First-principles data

formula & symmetry & method & atomic volume [Å^3/atom] & expt. \\
\hline
TaMnIrPt & Pmmm, no. 47 & r2SCAN & 14.9 & - \\
Hf$_{6}$CoPt$_{2}$ & Amm2, no. 38 & r2SCAN & 19.1 & - \\
BiCuHfS4 & Imma & r2SCAN & 22.1 & - \\
Rb2CuAlP2 & Ibam & r²SCAN+rVV10 & 23.0 & - \\
C$_{19}$H$_{15}$N$_{2}$P & P$\bar{1}$, no. 2 & r²SCAN+rVV10 & 10.1 & - \\
RaMn$_{2}$Am$_{2}$O$_{7}$ & I4/mmm, no. 139 & r²SCAN+U & 13.2 & - \\
Sc12Co6Te & Im-3 & r2SCAN & 19.2 & - \\
C$_{12}$H$_{16}$N$_{4}$NiO$_{4}$S & C2/c, no. 15 & r²SCAN+rVV10 & 9.3 & - \\
TaFe$_{4}$Zn & F$\bar{4}$3m, no. 216 & r2SCAN & 12.7 & - \\
Bi$_{2}$ZnF$_{8}$ & C2/m, no. 12 & r2SCAN & 14.4 & - \\
La$_{2}$NiPd$_{4}$As$_{3}$ & P$\bar{4}$m2, no. 115 & r2SCAN & 19.1 & - \\
TiNi15Al4 & P4/mmm & r2SCAN & 11.0 & - \\
MnPd$_{5}$Bi & P4/mmm, no. 123 & r2SCAN & 17.3 & - \\
C$_{7}$H$_{11}$NO$_{8}$Sr & P$\bar{1}$, no. 2 & r²SCAN+rVV10 & 9.1 & - \\
WO(PO$_{4}$) & P2$_{1}$2$_{1}$2$_{1}$, no. 19 & r²SCAN+U & 13.8 & WO(PO4) (Pna21): volume = 13.67 Å³/atom (diffraction) \\
C$_{8}$H$_{23}$Cl$_{2}$N$_{3}$V & Cc, no. 9 & r²SCAN+rVV10 & 9.6 & - \\
NbI$_{2}$F$_{2}$ & Immm, no. 71 & r²SCAN+rVV10 & 25.6 & - \\
EuThF$_{6}$ & Cmme, no. 67 & r2SCAN & 16.3 & - \\
Ni$_{2}$Al$_{5}$ & P6$_{3}$/mmc, no. 194 & r2SCAN & 13.9 & - \\
C10H12O2S4W & P-1 & r²SCAN+rVV10 & 12.0 & - \\
LaNiPt & P$\bar{6}$m2, no. 187 & r2SCAN & 21.1 & - \\
MgNi$_{2}$O$_{4}$ & Cm, no. 8 & r²SCAN+U & 9.9 & - \\
Ni5CuAl2 & I4/mmm & r2SCAN & 11.1 & - \\
ordered Hf$_{0.5}$Ti$_{0.5}$Zn$_{2}$ & F$\bar{4}$3m, no. 216 & r2SCAN & 15.5 & - \\